SnGe3S2TeSe in Pm, 2 + 2 superlattice | r²SCAN+rVV10 (remark: doubtful) | me*: 0.31 m_0
CoFeB₂ in Amm2 | DFT (PBEsol) | cell volume per atom: 7.6 Å³ per atom
Ni₂PdCoGe₂Si₂ in Pmm2, superlattice with 2/2 periodicity | DFT (PBEsol) | cell volume per atom: 12.6 Å³ per atom
Mg₂STe in R3m | MS2 (remark: doubtful: it includes the strain energy of another functional's geometry) | ΔEf: -1.18 eV atom⁻¹
rock-salt CsCl in Fm-3m | DFT (PBE) | calculated VBM–CBM gap: 4.85 eV; vs measured: CsCl (Pm-3m): band gap 8.3 eV
Zn6SSe5 in Cm | DFT-LDA | hole effective mass (harmonic mean over directions): 0.296 m_0
ScInAlGaO6 in R3, 2 + 2 superlattice | DFT (PBE) | calculated VBM–CBM gap: 3.02 eV
W₂Ta₂Se₇S in Cm, superlattice with 1/1 periodicity | PBE+D3(BJ) | average nearest-neighbor distance around W (CN = 6): 2.546 Å | average nearest-neighbor distance around Ta (CN = 6): 2.552 Å
A-type Y₂O₃ | GW (G₀W₀@PBE) | calculated VBM–CBM gap: 5.77 eV; vs measured: Y2O3 (Ia-3): band gap 5.6 eV (approximate)
half-Heusler NiTiGe | DFT (PBEsol) | me*: 0.88 m_0
Zr2CN in P4/nmm | DFT-LDA | electronic DOS in a window of about ±0.4 eV centered on the Fermi energy: 0.227 states/eV per atom
CuZnMg₂O₄ in P6̄m2, superlattice with 2/2 periodicity | DFT (PBEsol) | calculated VBM–CBM gap: 0.00 eV